Formula; Symmetry; System; Theory; Remark; Result; lab value
trigonal LaAlWO6; P312, trigonal; substitutional Ti on the La site (Ti_La), 1 of 6 replaced; DFT-HSE06; doubtful; calculated widest gap in the density of states around E_F 2.544 eV; -
orthorhombic Mg2VO3; Immm, orthorhombic; substitutional S on the O site (S_O) (site 2 of 2), 1 of 18 replaced; r2SCAN+rVV10; -; "total spin moment m_s of the cell 0.000 μ_B; largest on-site spin moment 2.285 μ_B"; -
Ga5P3As2; Imm2; -; PBEsol+D3; -; "calculated widest gap in the density of states around E_F 1.163 eV; calculated electronic gap between occupied and empty levels 1.163 eV"; GaAs0.4P0.6 (alloy, F-43m): band gap 2.1 eV (300 K)
tetragonal RuAl3; P4_2/mnm, tetragonal; substitutional Si on the Al site (Si_Al) (9-fold site), 1 of 24 replaced; DFT-HSE06; doubtful: it includes the strain energy of another functional's geometry; substitution energy 0.65 eV; -
tetragonal Sc2PdAg; P4/mmm, tetragonal; neutral Ag monovacancy (V_Ag), 32-atom supercell; DFT-r2SCAN; -; mean density of states in a window of roughly ±0.4 eV centred on E_F 0.772 states/eV per atom; -
orthorhombic Ca2GaAl; Cmcm, orthorhombic; neutral Al monovacancy (V_Al), 32-atom supercell, elemental reference states; AM05; doubtful: it includes the strain energy of another functional's geometry; formation enthalpy 1.33 eV; -
trigonal Hf2ZrC2N; P-3m1, trigonal; (10-10) slab, thickness t = 11.3 Å; TASK; -; work function 4.25 eV; -
rhombohedral HfTa3C3; R3m, rhombohedral; -; BEEF-vdW; -; mean density of states in a window of roughly ±0.4 eV centred on E_F 0.411 states/eV per atom; -